Computed values

Ba3CaRh2O9 in #164, F incorporated on the O sublattice (F_{O}) (next to 1 Rh), on 1 of 18 sublattice sites | HSE06 (remark: doubtful: the cell isn't fully relaxed) | energy of substitution -3.12 eV
Ca8Y in #139, (001) surface, 8.2 Å thick layer | PBEsol | work function 2.69 eV
Pt3Sn in #194, (0001) surface, 4.6 Å thick layer | r2SCAN+D3(BJ)+SOC | specific surface energy 1.60 J/m²
LaAg8Te6 in #148 | r²SCAN | E_f -0.37 eV atom⁻¹
RhPd3Au5 in #44 | MACE-MPA-0 (machine-learned potential) | E_f 0.00 eV atom⁻¹
La3Rh2C2N3 in I4/mmm, neutral La vacancy (13-fold site), 50-atom cell, from the pure elements | HSE06 (remark: doubtful: it includes the strain energy of another functional's geometry) | formation enthalpy 3.62 eV
Cr4Al, thin film exposing the (110) face, ~9 Å slab cut parallel to {310} of the cubic parent structure, with Mn occupying the outermost Cr sites | LDA (remark: doubtful) | density of states within about 0.2 eV of the Fermi energy 0.806 states/eV per atom | spin polarization near the Fermi level 1.90 % | maximum spin magnetic moment on a single atom 3.610 μ_B
BaPdS2 in #63, (110) surface, 5.7 Å thick layer | mTASK | conduction band minimum below the vacuum level 1.94 eV
In5Ga3TeSe7 in #6, neutral Se-on-Ga antisite defect (Se_{Ga}) (site 3 of 3), 32-atom host supercell | HSE06+D3(BJ) (remark: doubtful) | calculated largest spacing between adjacent energy levels near the Fermi level 0.782 eV
SrLaAg2Ge2 in #164 | PBEsol | density of states within about 0.2 eV of the Fermi energy 0.652 states/eV per atom | GH 29.73 GPa | modulus of elasticity (Hill average) 76.45 GPa | stiffness matrix element C11 125.1 GPa | stiffness matrix element C12 39.59 GPa | stiffness matrix element C13 47.23 GPa
LaNi4Cu in #216, Co incorporated on the Cu sublattice (Co_{Cu}), on 1 of 4 sublattice sites | rMS-RPBEl (remark: doubtful: it includes the strain energy of another functional's geometry) | energy of substitution 0.41 eV
BaV2F12 in #1, 2D form, 2 ML | vdW-DF | conduction band minimum below the vacuum level 6.80 eV
CsRbTe3 in #9, As incorporated on the Te sublattice (As_{Te}) (5-fold site), on 1 of 18 sublattice sites | AK13 | total spin moment ms of the cell 1 μ_B | maximum spin magnetic moment on a single atom 0.322 μ_B
Cu5AlZnGa in Fmm2 | PBEsol | calculated bandgap 0.00 eV
Pb8S5Se3 in P-1 | M05-2X | calculated largest spacing between adjacent energy levels near the Fermi level 2.968 eV | calculated electronic gap between occupied and empty levels 2.968 eV
Be3ZnCd2Se3Te3 in #157, (10-10) surface, 12.2 Å thick layer | revTPSS | E_vac − E_VBM 5.47 eV
Li6AsPS2Se6 in #8 | HSE06 | calculated bandgap 2.61 eV
CdZnSiO4 in #8, Sb incorporated on the Zn sublattice (Sb_{Zn}) (3-fold site), on 1 of 4 sublattice sites | PBEsol+D3(BJ) (remark: doubtful: it includes the strain energy of another functional's geometry) | energy of substitution 1.88 eV
Ni5Cu3In4 in #156, Pd incorporated on the Cu sublattice (Pd_{Cu}) (next to 5 In and 9 Ni), on 1 of 9 sublattice sites | r2SCAN+rVV10 | energy of substitution -0.62 eV
rock-salt gallium(III) nitride in #225, (110) surface, 13.4 Å thick layer | HSE12 | calculated smallest valence-to-conduction band gap at the same k-point 1.364 eV [measured: bulk GaN (wurtzite, P63mc): band gap = 3.5 eV]
RuIrO4 in #109, neutral H interstitial (H_{i}), 24-atom host supercell | HSE06 | density of states within about 0.4 eV of the Fermi energy 0.299 states/eV per atom
Cd3HgZn2Te6 in #6, neutral missing Te atom (v_{Te}) (next to 2 Cd, 1 Hg and 1 Zn), 24-atom supercell, referenced to the pure elements | WC (remark: doubtful: it includes the strain energy of another functional's geometry) | formation enthalpy 2.05 eV
Pd5Zn4Al in P4/mmm, (110) surface, 6.6 Å film | HSE06 | calculated bandgap 0.00 eV
rock-salt ScS in Fm-3m | PBEsol | density of states within about 0.4 eV of the Fermi energy 0.510 states/eV per atom
NiNbGe2 in P4/nmm, (101) surface, 10.1 Å film | HSE06 (remark: doubtful: it includes the strain energy of another functional's geometry) | specific surface energy 2.02 J/m²
rock-salt lanthanum monoantimonide, neutral missing La atom (v_{La}), 32-atom host supercell | HSE06 | density of states within about 0.4 eV of the Fermi energy 0.305 states/eV per atom
LaPd2Al4Si in #129 | r²SCAN | density of states within about 0.4 eV of the Fermi energy 0.334 states/eV per atom
Ti4MoN4 in #87, (001) surface, 8.4 Å thick layer | HSE06 | density of states within about 0.2 eV of the Fermi energy 0.358 states/eV per atom
Au14CuGe in Amm2, neutral Au vacancy (site 1 of 7), 32-atom cell | r²SCAN | density of states within about 0.4 eV of the Fermi energy 0.321 states/eV per atom
NbIrNiZn in #119, Li incorporated on the Ni sublattice (Li_{Ni}), on 1 of 8 sublattice sites | PBEsol | energy of substitution 0.52 eV
WGeSi in #42, As incorporated on the Si sublattice (As_{Si}) (site 2 of 3), on 1 of 12 sublattice sites | MGGAC | density of states within about 0.4 eV of the Fermi energy 0.164 states/eV per atom
Cd4ZnSeTe4 in #8, neutral missing Te atom (v_{Te}) (site 1 of 4), 30-atom host supercell | M06-2X | calculated largest spacing between adjacent energy levels near the Fermi level 3.686 eV | calculated electronic gap between occupied and empty levels 3.686 eV